zircon-type yttrium arsenate in I41/amd, No. 141 / r²SCAN / volume 13.1 Å³ per atom; vs experiment: volume 12.40 Å³/atom (diffraction)
MnZr3N5 in P21/c, No. 14 / r²SCAN+rVV10 / volume 12.8 Å³ per atom
Sr3RuO5 in C2/c, No. 15 / HSE06 / volume 14.5 Å³ per atom
BaScF in I4/mmm, No. 139 / r²SCAN / volume 30.7 Å³ per atom
FePb2Sb in P-1 / r²SCAN+rVV10 / volume 27.8 Å³ per atom
CrMoF7 in C2/c / r²SCAN+U+rVV10 / volume 14.3 Å³ per atom
CoNi in P-3m1 / PBEsol / volume 10.4 Å³ per atom
V2RuAu in I4/mmm, No. 139 / r²SCAN / volume 14.2 Å³ per atom
CsCuZnF6 in Cm, No. 8 / r²SCAN+U / volume 15.0 Å³ per atom
Mg3TiO5 in R-3m, No. 166 / r²SCAN+rVV10 / volume 10.2 Å³ per atom
ZnV4O9 in P4/n, No. 85 / r²SCAN+U / volume 12.1 Å³ per atom
Sr2ZrSe4 in P21/c / r²SCAN / volume 28.2 Å³ per atom
Sr2NbMoO6 in I4/m, No. 87 / r²SCAN / volume 13.0 Å³ per atom
CoNi4AsTe2 in R-3m, No. 166 / r²SCAN / volume 15.2 Å³ per atom
CaYFeO4 in P4/nmm / r²SCAN+U / volume 12.3 Å³ per atom
Al2RuO6 in P-421m / r²SCAN / volume 9.6 Å³ per atom
Ca3ZrGe3TeO14 in R-3m, No. 166 / r²SCAN / volume 11.1 Å³ per atom
FeInO3 in P63/mmc, No. 194 / r²SCAN+U / volume 11.8 Å³ per atom
SrIr2O5 in P42/mnm / r²SCAN+rVV10 / volume 12.2 Å³ per atom
Rb2NaMnH6 in Fm-3m, No. 225 / r²SCAN / volume 14.8 Å³ per atom
NiFe2SiO6 in P-1, No. 2 / r²SCAN+U / volume 10.5 Å³ per atom
NaBaTaReO6 in P4/nmm / HSE06 / volume 12.7 Å³ per atom
La3AgO5 in P21/m, No. 11 / r²SCAN / volume 17.3 Å³ per atom
CaPt3P2F2 in C2/m / r²SCAN / volume 15.6 Å³ per atom
Gd2Nb2O7 in Fd-3m / r²SCAN / volume 12.8 Å³ per atom
Nb2V5MnSiB4 in P4/mcc, No. 124 / r²SCAN / volume 11.2 Å³ per atom
Zn4GeSb4 in P-43m, No. 215 / r²SCAN+D4 / volume 26.2 Å³ per atom
Nb8C in P21/m / r²SCAN / volume 16.7 Å³ per atom
BiMoSbSe5 in P1, No. 1 / r²SCAN+rVV10 / volume 27.2 Å³ per atom
Y2Ti3N6 in C2/m / r²SCAN / volume 12.2 Å³ per atom
CaHf2TaO6 in Immm, No. 71 / r²SCANh / volume 12.7 Å³ per atom
GaC3N5 in P21/c, No. 14 / r²SCAN+rVV10 / volume 9.7 Å³ per atom